{"compound": "PtVTiSe6", "space_group": "Cm", "method": "r2SCAN+D3(BJ)", "length of lattice vector a [Å]": 13.51, "lattice parameter b [Å]": 3.550, "c-axis length [Å]": 8.406, "density [g/cm³]": 6.620, "⟨d_NN⟩ [Å]": 2.481, "β (conventional cell) [deg]": 107.2}
{"compound": "Sn4CuAuPd2", "space_group": "P312", "method": "rev-vdW-DF2", "near-Fermi-level density of states (DOS, window half-width ≈ 0.4 eV) [states/eV per atom]": 0.388}
{"compound": "CrCsTe2", "space_group": "R3m", "method": "PBEsol+DMFT", "largest lasting magnetic moment of any d shell in the paramagnetic regime [μB]": 3.393, "max. instantaneous d moment [μB]": 3.589}
{"compound": "GaMo2C MAX phase", "space_group": "P6_3/mmc", "system": "-0.75% uniaxial strain along [11-20]", "method": "DFT (r2SCAN)", "calculated E_g [eV]": 0.00, "measured": "unstrained GaMo2C (P63/mmc): band gap = 0 eV (a metal, no gap)"}
{"compound": "AlScN2", "space_group": "C2/m", "system": "on the lattice of GaAlN2", "method": "r2SCAN0", "calculated smallest valence-to-conduction band gap at the same k-point [eV]": 3.865}
{"compound": "WPd2Se6", "space_group": "C2/m", "method": "r2SCAN-L", "remark": "doubtful: it includes the strain energy of another functional's geometry", "E_form [eV per atom]": -0.23}
{"compound": "HgCdMg2Te4", "space_group": "I-4", "system": "-3% biaxial strain in the (001) plane", "method": "DFT (r2SCAN)", "atomic volume [Å³/atom]": 33.7}
{"compound": "Zn4Cu4ScYSr2", "space_group": "C2/m", "method": "DFT (r2SCAN)", "density [g/cm³]": 5.552, "⟨d_NN⟩ [Å]": 2.692, "length of lattice vector a [Å]": 16.74, "lattice parameter b [Å]": 4.366, "c-axis length [Å]": 7.563, "β (conventional cell) [deg]": 116.8}
{"compound": "stannite Cu2ZnGeS4", "space_group": "I-42m", "system": "+3% shear strain between [001] and [100]", "method": "DFT-PBEsol", "median optical transition energy E_med [eV]": 4.246, "strain energy per atom [meV atom⁻¹]": 2.567, "σ_shear [GPa]": 1.501}
{"compound": "Rh6Ru2Cr", "space_group": "C2/m", "system": "-1.2% biaxial strain in the (001) plane", "method": "hybrid DFT (HSE06)", "atomic volume [Å³/atom]": 13.0}
{"compound": "SnHgSeTe", "space_group": "P4/mmm", "method": "vdW-DF3-opt2", "remark": "doubtful: it includes the strain energy of another functional's geometry", "E_form [eV per atom]": -0.22}
{"compound": "CaYCu4", "space_group": "F-43m", "method": "DFT-PBEsol", "lowest Γ-point phonon frequency excluding acoustic modes (imaginary reported as negative) [1/cm]": 98.96}
{"compound": "Zn2Mg2SeTe3", "space_group": "P3m1", "method": "SevenNet-0+D3(BJ) (machine-learned potential)", "lowest Γ-point phonon frequency excluding acoustic modes (imaginary reported as negative) [1/cm]": 27.40}
{"compound": "Ru2SiGe", "space_group": "P2_1", "method": "PET-OMat-S (machine-learned potential)", "E_form [eV per atom]": -0.42}
{"compound": "Zn2MgO3", "space_group": "I-4m2", "method": "HSE06@PBE", "calculated E_g [eV]": 3.24, "measured": "Zn2MgO3 (alloy, P63mc): band gap = 3.99 eV (film, optical transmission)"}
{"compound": "AuCuTi", "space_group": "P6/mmm", "method": "EAM (force field)", "atomic volume [Å³/atom]": 16.3}
{"compound": "MoW5Nb", "space_group": "Fmm2", "method": "DFT (r2SCAN)", "longest W bond length in the first coordination shell [Å]": 3.239}
{"compound": "Hg2Al2SeTe3", "space_group": "C2", "method": "SG4", "remark": "doubtful: it relaxed to a cell whose proportions differ from the given one's by over 8%", "calculated E_g [eV]": 0.00}
{"compound": "TiNiZn5", "space_group": "P4/mmm", "system": "+1.6% biaxial strain in the (001) plane", "method": "DFT-PBEsol", "remark": "doubtful", "strain energy per atom [meV atom⁻¹]": 1.522}
{"compound": "TlAgNaPO4", "space_group": "I-4", "system": "on the lattice of KNaTlPO4", "method": "DFT (r2SCAN)", "m_h* (harmonic average over directions) [mₑ]": 2.138}
{"compound": "MgHgTe2", "space_group": "R3m", "method": "HSE06@PBE", "calculated smallest valence-to-conduction band gap at the same k-point [eV]": 0.948}
{"compound": "CTe2", "space_group": "P4_2/mnm", "method": "r2SCAN+D3(BJ)", "remark": "doubtful", "m_h* (harmonic average over directions) [mₑ]": 0.786}
{"compound": "NiPtSi2", "space_group": "Pm", "system": "+1.6% biaxial strain in the (001) plane, other dimensions held", "method": "LAK", "near-Fermi-level density of states (DOS, window half-width ≈ 0.4 eV) [states/eV per atom]": 0.272}
{"compound": "VS2H", "space_group": "R3m", "system": "on the lattice of NbS2H", "method": "rVV10", "remark": "doubtful: the result may have an error that comes from the set-up or the analysis", "stiffness matrix element C44 [GPa]": 11.46}
{"compound": "GaIn4P5", "space_group": "R-3m", "method": "DFT (r2SCAN)", "remark": "doubtful", "near-Fermi-level density of states (DOS, window half-width ≈ 0.2 eV) [states/eV per atom]": 0.431}
{"compound": "TaSeS", "space_group": "R3m", "system": "R3m order with 30% unlike pairs", "method": "MACE-MPA-0 (machine-learned potential)", "remark": "doubtful: it includes the strain energy of another functional's geometry", "energy measured from that of the R3m ordering with an unlike-pair fraction of 15% [meV atom⁻¹]": 1.427}
{"compound": "Sr2Ca2PBiO", "space_group": "I4mm", "method": "DFT (r2SCAN)", "electron effective mass [mₑ]": 0.24}
{"compound": "Pb3SeTe2", "space_group": "I4/mmm", "method": "DFT-PBEsol", "atomic volume [Å³/atom]": 31.8}
{"compound": "Ru21B6Sn2", "space_group": "Fm-3m", "system": "on the lattice of Co21B6Sn2", "method": "DFT-PBEsol", "near-Fermi-level density of states (DOS, window half-width ≈ 0.4 eV) [states/eV per atom]": 0.741}
{"compound": "wolframite-type TaInO4", "system": "-3% uniaxial strain along [100]", "method": "LAK", "calculated E_g [eV]": 4.45}
{"compound": "OsBaF6", "space_group": "R-3m", "system": "at 10 GPa", "method": "PBEsol+SOC", "net magnetic moment μ [μ_B/atom]": 0.17}
{"compound": "Fe5Pt4Ni", "space_group": "P4/mmm", "system": "-0.75% uniaxial strain along [001]", "method": "DFT (r2SCAN)", "near-Fermi-level density of states (DOS, window half-width ≈ 0.2 eV) [states/eV per atom]": 0.667, "spin polarization near E_F [%]": -59.66, "highest spin moment of any atom [μB]": 3.267, "uniaxial stress σ (positive in tension) [GPa]": -1.433}